DFT results

formula & symmetry & case & theory & remark & result & measured \\
\hline
lead(II) telluride & - & sheet & LDA & - & electron affinity 3.52 eV & - \\
PdPtTi$_{2}$ & Pmm2, No. 25 & - & MACE-MPA-0 (machine-learned potential) & - & formation energy -0.75 eV/atom & - \\
CIn$_{2}$Te & R3m, No. 160 & -2% equibiaxial strain in (0001) & MACE-MPA-0 (machine-learned potential) & - & volume 24.4 Å³/atom & - \\
Ag2Te & Cmce & - & PBEsol & - & volume 22.7 Å³/atom & Ag2Te (P21/c): volume 22.58 Å³/atom (295 K, diffraction) \\
SrMn2P2 & P-3m1 & - & r²SCAN+rVV10 & doubtful: it relaxed to a cell whose proportions differ from the given one's by over 8% & magnetic moment 1.95 μB/atom & - \\
2H-copper gallium oxide & P6$_{3}$/mmc, No. 194 & +2% equibiaxial strain in (0001) & PBE & - & computed smallest direct gap 1.329 eV & unstrained CuGaO2 (Pna21): band gap 1.47 eV (powder, diffuse reflectance absorption edge) \\
VMoN2 & P-3m1 & -1.5% biaxial strain in the (0001) plane & PBEsol & - & density of states within about 0.2 eV of the Fermi level 0.447 states/eV per atom; mean Fermi velocity 5.237 10⁵ m/s; energy relative to the unstrained cell 9.728 meV/atom; mean in-plane stress, positive in tension -11.80 GPa & - \\
HfN$_{3}$Ti$_{2}$ & I4/mmm, No. 139 & +1.2% equibiaxial strain in (100) & PBEsol & - & lattice constant c 13.14 Å; density 8.508 g/cm³; mean distance to the nearest neighbour 2.104 Å; shortest distance from Ti to its first shell of neighbours 2.072 Å; longest distance from Ti to its first shell of neighbours 2.297 Å; strain normal to the (100) plane -0.746 % & - \\
Cu$_{4}$S$_{3}$Tl & P4/mmm, No. 123 & - & PBEsol & - & volume 16.7 Å³/atom & - \\
AgCdN & P-6m2 & - & PBEsol & - & density 7.343 g/cm³; mean distance to the nearest neighbour 2.124 Å; lattice constant a 3.836 Å; lattice constant c 4.158 Å; mean distance from the Cd site to its 3 nearest neighbours 2.215 Å & - \\
As$_{3}$FeMn$_{2}$ & Pm, No. 6 & - & PBE & - & volume 14.0 Å³/atom & - \\
CuGa$_{2}$ & P4/mmm, No. 123 & - & r2SCAN & - & density of states within about 0.2 eV of the Fermi level 0.331 states/eV per atom; mean Fermi velocity 11.16 10⁵ m/s & - \\
SnZrSr2O6 & P4/mmm & using the Sr2RuSnO6 cell parameters & LDA & - & mean distance to the nearest neighbour 2.122 Å; mean distance from the Zr site to its 6 nearest neighbours 1.985 Å & - \\
ordered ZnS$_{0.5}$Se$_{0.5}$ & P3m1, No. 156 & -1.2% equibiaxial strain in (0001) & HSE06@PBE & - & computed smallest direct gap 2.562 eV & - \\
HfO$_{8}$Ti$_{2}$W & P$\bar{4}$m2, No. 115 & +1% equibiaxial strain in (110) & PBE & - & volume 12.7 Å³/atom & - \\
In5GaSe6 & - & sheet, -0.75% biaxial strain in its plane & PBEsol & doubtful & ionization potential 6.01 eV & - \\